First-principles data

vdW-DF-cx run on delafossite CuGaO2, at 2.5 GPa finished: calculated E_g^dir = 1.603 eV; vs expt.: CuGaO2 (Pna21) at ambient pressure: band gap 1.47 eV (powder, diffuse reflectance absorption edge)